First-principles data

HSE06 run on BiSeI (space group Pnma, orthorhombic) finished: calculated least direct gap = 2.14 eV; vs experimental value: BiSeI (Pnma): smallest direct gap 1.39 eV (film, room-temperature photoluminescence peak)
PBE run on SrS3 (space group Aea2, orthorhombic) finished: energy of formation = -1.03 eV/atom
r2SCAN+rVV10 run on TlAg2CuTe2 (space group C2/m) finished: volume = 24.9 Å³/atom
r2SCAN run on Na3BSe3 (space group P63/m, hexagonal) finished: net moment = 0.00 μB/atom
r2SCAN run on CsCoAuAs (space group P4/nmm, tetragonal) finished: net moment = 0.00 μB/atom
HSE06 run on CsCu3CdF12 (space group R-3m) finished: calculated band gap = 2.68 eV
r2SCAN run on Tm2O2(CN2) (space group P-3m1) (remark: 4f moments left out) finished: net moment = 0.00 μB/atom
HSE06 run on RbNaP2O6 (space group P1, triclinic) finished: calculated band gap = 7.17 eV
LDA against the same mixture run on TiSi2O6 (space group C2, monoclinic), compare: mixture finished: energy in LDA above the mixture of its competing phases = 68 meV per atom
r2SCAN run on Cd2SiTe4 (space group I-4, tetragonal) finished: density = 5.46 g/cm³, energy above competing phases = 9 meV/atom, cohesive energy = 2.63 eV/atom
r2SCAN run on NaLaRe2O6 (space group Pmn21) finished: largest atomic moment = 1.16 μB, magnetisation = 0.00 T, lead of parallel spins over the best other order = -393 meV per magnetic atom
r2SCAN run on LiYSiO4 (space group I-4) finished: energy of formation = -3.17 eV/atom
HSEsol run on Li4Sn3Se5 (space group R-3m) finished: calculated band gap = 0.52 eV
HSE06 run on Lu2CCl2 (space group P-3m1, trigonal) finished: energy of formation = -1.69 eV/atom
DD-r2SCANH with spin-orbit coupling run on CsAuO2 (space group Immm, orthorhombic) finished: calculated band gap = 4.72 eV
r2SCAN run on Li2Mn4Au3 (space group Aem2, orthorhombic) finished: largest atomic moment = 4.03 μB, magnetisation = 0.00 T, size of the spin polarisation at Fermi level = 0.0 %, lead of parallel spins over the best other order = -316.3 meV per magnetic atom